First-principles data

Experimentally, HfO2 (P21/c) at ambient pressure has a highest zone-centre phonon of 773 cm⁻¹ (Raman scattering). According to HSE06, rutile HfO2 in P42/mnm, No. 136 (at a pressure of 2.5 GPa) (remark: without LO-TO splitting) has a top optical phonon of 816 cm-1.